## Ba3GeS5 [Pnma]
revPBE+D3 results
lattice constant a: 11.876 Å
lattice constant b: 9.542 Å
lattice constant c: 8.566 Å
lab value: a = 12.053, b = 9.55, c = 8.598 Å (296 K, diffraction, on the paper's own axes)

## marcasite-type RuAs2 [Pnnm]
r2SCAN+rVV10 results
lattice constant a: 5.424 Å
lattice constant b: 6.186 Å
lattice constant c: 2.988 Å
lab value: a = 5.41, b = 6.17 Å (on the paper's own axes)